Calculated properties

- scandium tantalum oxide (ScTaO₄) (Cmc2₁): PBEsol volume per atom 13 Å3/atom
- MnP-type PdGe: PBE volume per atom 17 Å3/atom [experiment: volume = 15.75 Å³/atom (diffraction)]
- titanium niobium nitride (Ti₃Nb₂N₅) (R3̄m), under biaxial strain of -0.8% in the (101̄0) plane: PET-OMAD-S (machine-learned potential) volume per atom 10 Å3/atom
- GeHf3O8 (C2): PBE volume per atom 28 Å3/atom
- K₃PBr₆ (Fm3̄m), pressure: 1 GPa: SevenNet-0 (machine-learned potential) volume per atom 35 Å3/atom
- NaLaTi2O6 (Fm-3m): MACE-MPA-0 (machine-learned potential) volume per atom 12 Å3/atom
- K2NiF4-type Ca2GeO4 (I4/mmm): PBEsol volume per atom 12 Å3/atom [experiment: Ca2GeO4 (Pnma): volume = 14.46 Å³/atom (295 K, diffraction)]
- cubic CdF₂: PBE+D3 volume per atom 14 Å3/atom [experiment: volume = 13.03 Å³/atom (diffraction)]
- Fe₂Co₃PdNi₂ intermetallic (Pmm2): PBE volume per atom 12 Å3/atom
- indium gold oxide (InAuO) (P4/mmm): PBE volume per atom 18 Å3/atom
- K₄AgAuSbAs (Cm), under biaxial strain of +1.5% in the (001) plane: PET-OMAD-S (machine-learned potential) volume per atom 31 Å3/atom
- Fe₅Co₄Pt₂Ni₃ intermetallic (P4mm): PBE volume per atom 12 Å3/atom
- zirconium niobium nitride (ZrNb₂N₃) (Immm), under biaxial strain of -1% in the (001) plane: PET-MAD-S 1.6 (machine-learned potential) volume per atom 11 Å3/atom
- FeTeS (Pmn2₁): PET-OMat-S+D3(BJ) (machine-learned potential) volume per atom 17 Å3/atom
- W₄Se₅Te₃ (P3m1), -1.5% strain applied along the [11̄00] axis: PBE+D3(BJ) volume per atom 21 Å3/atom
- lanthanum silver oxide (LaAgO₂) (R3̄m), -2% strain applied along the [0001] axis: PET-OMAD-S (machine-learned potential) volume per atom 19 Å3/atom
- CaPb₃Se₂S₂ (P4/mmm): PET-MAD-S 1.6 (machine-learned potential) volume per atom 27 Å3/atom
- Sn₂Ge₅Si (P3m1): LAK volume per atom 27 Å3/atom
- titanium niobium carbide (Ti₄Nb₄C₅) (Cm): PBE volume per atom 13 Å3/atom
- AsGa₂AlN₄ (P4̄m2), pressure: 3 GPa: r²SCAN+D4 volume per atom 12 Å3/atom
- In₂B₃As₅ (Fmm2), pressure: 0.5 GPa: rev-vdW-DF2 volume per atom 19 Å3/atom
- lithium silver oxide (LiAg₃O₂) (R3̄m): MACE-MPA-0 (machine-learned potential) volume per atom 17 Å3/atom [experiment: LiAg3O2 (Ibam): volume = 14.10 Å³/atom (diffraction)]
- scandium zinc silicide (Sc₂ZnSi) (P4/mmm): PBEsol volume per atom 18 Å3/atom
- alpha-cristobalite-like CO2 (P41212), at 4 GPa: PBEsol volume per atom 7 Å3/atom [experiment: CO2 (Pa-3) at ambient pressure: volume = 14.82 Å³/atom (150 K, diffraction)]
- GeSi₃ (P6̄m2): PBEsol volume per atom 21 Å3/atom
- NiAgIn (P63/mmc): MACE-MPA-0 (machine-learned potential) volume per atom 17 Å3/atom
- mercury silver phosphide (Hg₃Ag₃P₂) (Pmmm): PBEsol volume per atom 26 Å3/atom
- tungsten molybdenum selenide (WMoSe₄) (P6̄m2): optB88-vdW volume per atom 21 Å3/atom
- Ruddlesden–Popper Li₂SrNb₂O₇ (Cmcm): PBE volume per atom 12 Å3/atom [experiment: volume = 11.74 Å³/atom (diffraction)]
- HfSn₂SiO₈ (C2/m): PBE volume per atom 11 Å3/atom
- ZnAl2O4 spinel (Fd-3m), -0.8% biaxial strain in the (001) plane: rigid-ion Morse (force field) volume per atom 9 Å3/atom [experiment: unstrained ZnAl2O4 (Fd-3m): volume = 9.44 Å³/atom (diffraction)]
- SnSiGe₂ (I4̄2d): GFN1-xTB (tight binding) volume per atom 25 Å3/atom